Crystal & Symmetry & Case & Method & Result & expt. \\
\hline
C4H6AgN3 & I-42d, no. 122 & - & r²SCAN and r²SCAN+rVV10 & ε$_∞$ 3.05; optical refractive index 1.75; birefringence magnitude 0.050; optical reflectivity at photon energies below E$_g$ 0.074; α$_e$ 13.1 Å³ per formula unit; highest polar LO phonon frequency 3128 1/cm & - \\
CeOCl & P4/nmm & - & r²SCAN+U & atomic volume 19 Å^3/atom & volume = 19.08 Å³/atom (diffraction) \\
SrPt2O6 & P-31m & at 600 K & r²SCAN & median mean free path Λ of thermal energy carriers 11 nm; median heat-carrier speed 2.2 km s⁻¹; median heat-carrier lifetime 4.9 ps & - \\
LiBaF$_3$ & Pm$\bar{3}$m & at a temperature of 300 K & r²SCAN & upper cut-off frequency enclosing 50% of the integrated spectral thermal conductivity κ(ω) for 100 nm grains 98 1/cm; upper cut-off frequency enclosing 90% of the integrated spectral thermal conductivity κ(ω) for 100 nm grains 287 1/cm & - \\
YAuSnS$_3$ & Pnma & at a temperature of 300 K & r²SCAN & upper cut-off frequency enclosing 50% of the integrated spectral thermal conductivity κ(ω) for 100 nm grains 37 1/cm; upper cut-off frequency enclosing 90% of the integrated spectral thermal conductivity κ(ω) for 100 nm grains 146 1/cm & - \\
W3MoSe4S4 & P3m1 & - & r²SCAN+rVV10 & centroid of the W-projected phonon DOS 171 1/cm; centroid of the Mo-projected phonon DOS 243 1/cm; centroid of the Se-projected phonon DOS 201 1/cm; centroid of the S-projected phonon DOS 329 1/cm & - \\
SrMg$_2$Al$_2$N$_4$ & Cm & at a temperature of 300 K & r²SCAN & lattice thermal conductivity (k$_L$) 13 W m-1 K-1; isotope-pure lattice thermal conductivity (LTC) 13 W m-1 K-1; lattice thermal conductivity κ$_L$ for 100 nm grains 8.1 W m-1 K-1; phonon thermal diffusivity 5.5 mm²/s; C$_V$/V 2.39 MJ/(m³ K); heat-capacity-weighted phonon–phonon linewidth in per cent of frequency 0.90 & - \\
SrVSeO$_6$ & P$\bar{3}$1c & - & r²SCAN & rms vibrational amplitude of strontium along a single axis at T = 298 K 0.091 Å; rms vibrational amplitude of vanadium along a single axis at T = 298 K 0.077 Å; rms vibrational amplitude of selenium along a single axis at T = 298 K 0.071 Å; rms vibrational amplitude of oxygen along a single axis at T = 298 K 0.090 Å & - \\
K$_6$Na$_2$MnW$_6$O$_{24}$·12H$_2$O & R$\bar{3}$m & - & r²SCAN+U & F$_{vib}$ including zero-point energy at 50 K 144 meV per atom; F$_{vib}$ including zero-point energy at 100 K 142 meV per atom; F$_{vib}$ including zero-point energy at 200 K 133 meV per atom; F$_{vib}$ including zero-point energy at 298 K 118 meV per atom; F$_{vib}$ including zero-point energy at 600 K 41 meV per atom; F$_{vib}$ including zero-point energy at 1000 K -109 meV per atom & - \\
HgBeS$_2$ & Cm & - & r²SCAN & most intense Raman peak 63 1/cm; area fraction of the most intense Raman line in per cent 34; Raman efficiency of the strongest peak 2600 ×10⁻⁹ per cm per sr; Raman efficiency summed over all modes 7500 ×10⁻⁹ per cm per sr; average electronic permittivity ε$_{el}$ 6.72 & - \\
TbSF & P4/nmm & negative charge carriers (e⁻) & r²SCAN with spin–orbit coupling & 900 K Seebeck coefficient when doped to 1e+18 carriers per cubic centimeter -529 uV/K; 900 K Seebeck coefficient when doped to 1e+19 carriers per cubic centimeter -332 uV/K; 900 K Seebeck coefficient when doped to 1e+20 carriers per cubic centimeter -151 uV/K & - \\
SrNbO$_2$N & Ima2 & - & r²SCAN & heat of formation -2.6 eV atom⁻¹ & - \\